DFT-r2SCAN run on Mg2ZnO3 (No. 63) finished: isotropic average of the lattice thermal conductivity tensor at 300 K = 19.34 W/(m K), mean phonon thermal conductivity κ_ph at 300 K, excluding phonon-isotope scattering = 19.73 W/(m K)
DFT-r2SCAN run on MgHg3Se2Te2 (No. 35) finished: volume = 31.8 A^3/atom
vdW-DF3-opt2 run on ZrNbSe4 (No. 10) finished: E_form = -1.08 eV atom⁻¹
DFT-HSE06 run on GaAlBAs3 (No. 156), -3% biaxial strain in the (0001) plane finished: theoretical energy band gap = 1.10 eV
DSH run on MgTe (F-43m), +1.6% uniaxial strain along [001] finished: theoretical energy band gap = 3.67 eV [lab value: unstrained MgTe (F-43m): band gap = 3.5 eV (quoted in the Experimental column of Table 1)]
MACE-MPA-0 (machine-learned potential) run on CsKCdO2 (C2/m) finished: volume = 23.0 A^3/atom
DFT-r2SCAN run on 4H-Ge finished: volume = 22.8 A^3/atom [lab value: Ge (Fd-3m): volume = 22.63 Å³/atom (298 K, diffraction)]
MACE-MPA-0 (machine-learned potential) run on HfRuCoZn (F-43m) finished: volume = 14.6 A^3/atom
GFN1-xTB (tight binding) run on In2Ga2NAs3 (No. 8) finished: volume = 21.8 A^3/atom
DFT-HSE06 run on BaCu4P2 (R-3m) finished: density of states N(E) averaged over approximately E_F ± 0.2 eV = 0.121 states/eV per atom
AM05 run on Lu2C3N6 (R32), +0.75% biaxial strain in the (10-10) plane finished: strain-induced change in total energy = 0.709 meV/atom, ⟨σ_∥⟩ (tension positive) = 1.227 GPa
DFT-r2SCAN run on SiO2 (No. 4) finished: lowest zone-center optical phonon frequency (negative if imaginary) = 51.96 cm⁻¹, one-third of the trace of the high-frequency dielectric tensor = 2.153, directionally averaged long-wavelength refractive index = 1.467 [lab value: SiO2 (amorphous): refractive index = 1.46 (glass); SiO2 (α-quartz, P3121): electronic permittivity = 2.4]
HSE06+D3(BJ) run on HfSn2S5Se (No. 156) finished: E_form = -0.98 eV atom⁻¹
DFT-PBEsol run on NbIn3 (No. 139) finished: E_form = 0.01 eV atom⁻¹
MACE-MPA-0 (machine-learned potential) run on LaYSbTe (No. 160) finished: G_VRH = 28.48 GPa, polycrystalline Young's modulus (Hill) = 72.82 GPa, elastic tensor component C11 = 91.87 GPa, elastic tensor component C12 = 30.54 GPa, elastic tensor component C13 = 43.06 GPa, elastic tensor component C33 = 75.69 GPa
MACE-MPA-0 (machine-learned potential) run on TlTeS (P1) finished: E_form = -0.19 eV atom⁻¹